DFT results

ScAg3As2O8 [C2/m] (+1% uniaxial strain along [010]) was studied in DFT-r2SCAN (remark: without LO-TO splitting), where its top optical phonon equals 852 cm⁻¹.
Ga2Se2S [Cm, #8] (-4.5% biaxial strain parallel to (100)) was studied in r2SCAN+D3(BJ) (remark: doubtful; without LO-TO splitting), where its top optical phonon equals 387 cm⁻¹.
Within HISS, W2Rh [Fd-3m] (on the lattice of Cr2Rh) (remark: without LO-TO splitting) is found to have a top optical phonon of 454 cm⁻¹.
Al3As2Sb [P3m1, #156] (-1% biaxial strain parallel to (0001)) was studied in DFT-r2SCAN (remark: without LO-TO splitting), where its top optical phonon equals 381 cm⁻¹.
Ag2CdI4 [I-42m] (+2.4% biaxial strain in the (100) plane) was studied in vdW-DF-cx (remark: without LO-TO splitting), where its top optical phonon equals 152 cm⁻¹.
Within HISS, Ca2CuNiGe2 [P-4m2] (remark: without LO-TO splitting) is found to have a top optical phonon of 226 cm⁻¹.
Within DFT-PBEsol, Ba2IrO4 [I4/mmm, #139] (uniaxial strain ∥ [110]: -1.5%) (remark: without LO-TO splitting) is found to have a top optical phonon of 613 cm⁻¹.
TaRu3Ga2 [P4/mmm, #123] was studied in DFT-r2SCAN (remark: without LO-TO splitting), where its top optical phonon equals 259 cm⁻¹.
Within DFT-PBEsol, Ga2AlBP4 [P3m1] (+3% biaxial strain in the (10-10) plane) (remark: without LO-TO splitting) is found to have a top optical phonon of 652 cm⁻¹.
AsCl2Br [P1, #1] was studied in rVV10 (remark: doubtful: it relaxed to a cell whose proportions differ from the given one's by over 8%; without LO-TO splitting), where its top optical phonon equals 316 cm⁻¹.
lithium hexafluorosilicate (Li2SiF6) [P-31m, #162] was studied in PET-MAD-S 1.6 (machine-learned potential) (remark: without LO-TO splitting), where its top optical phonon equals 692 cm⁻¹.
Within DFT-r2SCAN, Au2Ag3 [R-3m, #166] (cell parameters taken from Ni2Ag3) (remark: without LO-TO splitting) is found to have a top optical phonon of 248 cm⁻¹.
CaPdGa2Sn [I4mm] (on the lattice of CaPdGa2Ge) was studied in DFT-HSE06 (remark: without LO-TO splitting), where its top optical phonon equals 228 cm⁻¹.
Within DFT-HSE06, barium zinc tungstate (Ba2ZnWO6) [Fm-3m, #225] (+3.6% biaxial (110) strain at constant perpendicular cell length) (remark: without LO-TO splitting) is found to have a top optical phonon of 786 cm⁻¹. Experiment gives unstrained Ba2ZnWO6 (Fm-3m) a highest zone-centre phonon of 822 cm⁻¹ (powder, Raman).
Within DFT-r2SCAN, InAl4P3As2 [Imm2, #44] (-2.4% biaxial strain parallel to (001)) (remark: without LO-TO splitting) is found to have a top optical phonon of 460 cm⁻¹.
Within DFT-PBEsol, V3Fe5 [R32] (on the lattice of Mn3Fe5) (remark: without LO-TO splitting) is found to have a top optical phonon of 357 cm⁻¹.
TiNbAu [P4/nmm, #129] was studied in DFT-HSE06 (remark: without LO-TO splitting), where its top optical phonon equals 258 cm⁻¹.
Within DFT-r2SCAN, MnCo2Ga3 [P4/mmm] (-3.6% biaxial strain in the (110) plane) (remark: without LO-TO splitting) is found to have a top optical phonon of 288 cm⁻¹.
CaO2 [Immm] (at 5 GPa) was studied in DFT-PBEsol (remark: without LO-TO splitting), where its top optical phonon equals 928 cm⁻¹.
Within DFT-r2SCAN, SnSi5C6 [P3m1, #156] (-0.8% biaxial strain parallel to (0001)) (remark: without LO-TO splitting) is found to have a top optical phonon of 952 cm⁻¹.
Within DFT-PBEsol, GaAl3BAs5 [R3m, #160] (remark: without LO-TO splitting) is found to have a top optical phonon of 628 cm⁻¹.
Within DFT-r2SCAN, InGaCdO4 [Imma, #74] (remark: without LO-TO splitting) is found to have a top optical phonon of 650 cm⁻¹.
CrB-type niobium monoboride (-0.8% biaxial strain parallel to (001)) was studied in DFT-r2SCAN (remark: without LO-TO splitting), where its top optical phonon equals 592 cm⁻¹.
Within SevenNet-l3i5 (machine-learned potential), HgBi2F8 [C2/m, #12] (remark: without LO-TO splitting) is found to have a top optical phonon of 506 cm⁻¹.